| formula | symmetry | case | method | remark | result | measured |
|---|---|---|---|---|---|---|
| MoSe2 | - | isolated sheet | HSE06 | - | EA 3.83 eV | - |
| trigonal WNbS2Se2 | P3m1, no. 156 | Bi dopant on a Nb site (BiNb), 1 of 4 replaced | LDA | - | density of states N(E) averaged over approximately E_F ± 0.4 eV 0.275 states/eV per atom | - |
| orthorhombic HfTiC | Cmmm, no. 65 | - | PET-OMat-S (machine-learned potential) | - | softest optical mode frequency at q = 0 (negative if unstable) 106.9 cm-1 | - |
| Fe | Fm-3m | Cu substituting for Fe, 1 in 27 | MACE-MPA-0 (machine-learned potential) | - | substitution energy E_sub 0.42 eV | - |
| monoclinic Mg2Cd2ZnHgTe6 | C2, no. 5 | In dopant on a Cd site (InCd) (site 1 of 2), 1 of 6 replaced | r2SCAN | - | unit cell dimension a 6.489 Å; unit-cell edge length b 19.29 Å; cell length c 6.500 Å; mean distance between the dopant and its 4 nearest neighbours 2.877 Å; change in cell volume per atom 0.957 % | - |
| monoclinic Ge3Si11 | Cm, no. 8 | neutral Si vacancy (VSi) (site 9 of 11), 56-atom cell, Ge-rich growth conditions | r2SCAN | - | E_form 3.70 eV | - |
| monoclinic Au9HgSn2 (100) | C2, no. 5 | 4.4 Å thick layer | r2SCAN | doubtful: it includes the strain energy of another functional's geometry | surface energy γ 0.72 J/m^2 | - |
| hexagonal La2O2S | P-3m1 | - | PBEsol | - | E_f -3.21 eV per atom | formation enthalpy = -1724 kJ/mol (powder, average of compiled experimental values) |
| CuPt-type In0.5Al0.5P | - | Hg dopant on an In site (HgIn), 1 of 7 replaced | PET-OMat-S (machine-learned potential) | - | substitution energy E_sub 1.31 eV | - |
| monoclinic Hg4ZnCdTe6 | C2, no. 5 | - | PET-OMAD-S (machine-learned potential) | - | transverse elastic wave velocity in the polycrystal 1.263 km s⁻¹; θ_D from the mean sound velocity 136.6 K | - |
| o-HfO2 (100) | Pca21, no. 29 | 10.4 Å thick layer | HSEsol | doubtful: the cells may differ in a second way, such as a distortion that only some of them made, so their differences needn't come from the stated change | EA 2.71 eV | HfO2 (phase not stated): electron affinity = 2.7 eV |
| Ti6BSi2 | P-62m | neutral B-on-Si antisite, 27-atom cell | LAK | - | density of states N(E) averaged over approximately E_F ± 0.4 eV 0.653 states/eV per atom | - |
| Mg4I3Br5 | Cm | - | PBE+D3(BJ) | - | m_e* 0.28 m₀ | - |
| trigonal ordered Hg0.5Zn0.5S | P3m1, no. 156 | neutral Hg antisite on the Zn site (HgZn), 36 atoms/cell | PBEsol | - | calculated largest gap near E_F 0.326 eV; calculated E_gap (HOMO-LUMO) 0.326 eV | - |
| Ca4P2O | I4/mmm | Cl substituting for O, 1 in 5 | r2SCAN | doubtful | substitution energy E_sub 5.35 eV | - |
| rhombohedral RuCo3Si4 | R3, no. 146 | neutral Co vacancy (VCo), 32 atoms/cell | PBEsol | - | net spin magnetic moment per cell 2.116 Bohr magnetons; highest spin moment of any atom 0.242 Bohr magnetons | - |
| tetragonal CaCO | I4mm, no. 107 | - | PBEsol | - | unit cell dimension a 3.616 Å; cell length c 6.054 Å; theoretical density 2.857 g/cm^3; average nearest-neighbor distance 1.648 Å; minimum distance between any two atoms 1.284 Å | - |
| trigonal ordered Ga0.75Al0.25P0.875As0.125 | P3m1, no. 156 | neutral P antisite on the Ga site (PGa) (site 2 of 6), 48-atom simulation cell, with respect to the elemental phases | PBEsol | - | E_form 2.54 eV | - |
| hexagonal ordered Ta0.75Nb0.25C | P-6m2, no. 187 | neutral Nb vacancy (VNb), 32 atoms/cell | MS2 | - | density of states N(E) averaged over approximately E_F ± 0.4 eV 0.299 states/eV per atom | - |
| monoclinic MnP2GeSe6 | C2, no. 5 | isolated sheet, 2-layer-thick film | PBE | - | calculated E_gap 0.58 eV | - |
| orthorhombic BaSrTiSnO6 | Pmmm, no. 47 | - | MACE-MPA-0 (machine-learned potential) | - | polycrystalline shear modulus in the Voigt-Reuss-Hill approximation 88.21 GPa; Hill Young's modulus E_H 220.9 GPa; frequency of the highest optical mode at Γ in the computed cell 705.4 cm-1; Poisson's ratio from the Hill-averaged bulk and shear moduli 0.252; longitudinal sound speed in the polycrystalline material 6.642 km s⁻¹; transverse elastic wave velocity in the polycrystal 3.823 km s⁻¹ | - |
| zinc-blende GaN (110) | - | 8.0 Å thick layer | HSE06@PBE | - | IP 6.61 eV | GaN (P63mc): ionisation energy = 7.5 eV (p-type; sum of electron affinity and band gap) |
| rhombohedral ordered MgS0.25Se0.75 (11-20) | R3m, no. 160 | 10.3 Å thick layer | HSE06 | - | IP 6.84 eV | - |
| trigonal In3Ga3PAs5 | P3m1, no. 156 | neutral Ga antisite on the In site (GaIn) (site 1 of 3), 36-atom simulation cell, with respect to the elemental phases | PBE | doubtful | E_form -0.32 eV | - |
| C49 ZrSi2 (001) | - | 5.5 Å thick layer | PBEsol | doubtful | density of states N(E) averaged over approximately E_F ± 0.2 eV 0.477 states/eV per atom | - |
| orthorhombic Sn2Hf3GeSi2O16 | Pmm2, no. 25 | - | PBE | doubtful: it includes the strain energy of another functional's geometry | mixing energy relative to SnGe2SiO8 and SnHf2SiO8 in the Imm2 structure 13.85 meV/atom | - |
| Cu2InAlO4 | P-3m1 | (11-20) surface, 4.6 Å film | PBE+D3 | - | calculated E_gap 0.29 eV | - |
| NaCuO | I4/mmm | Ni substituting for Cu, 1 in 12 | PW91 | doubtful | net spin magnetic moment per cell 1 Bohr magnetons | - |
| orthorhombic TiNbMo2 (010) | Imm2, no. 44 | 4.4 Å thick layer | WC | doubtful: it includes the strain energy of another functional's geometry | surface energy γ 2.60 J/m^2 | - |
| orthorhombic In2GaP3 | Imm2, no. 44 | Sn dopant on an In site (SnIn), 1 of 10 replaced | r2SCAN | - | unit cell dimension a 4.069 Å; unit-cell edge length b 12.27 Å; cell length c 5.774 Å; mean distance between the dopant and its 4 nearest neighbours 2.585 Å; change in cell volume per atom 0.919 % | - |
| PdNiSi | P-62m | - | LDA | - | density of states N(E) averaged over approximately E_F ± 0.4 eV 0.281 states/eV per atom | - |
| monoclinic TaMoS2Se2 | Cm, no. 8 | isolated sheet, number of layers: 1 | PBE+D3(BJ) | doubtful | WF 5.65 eV | - |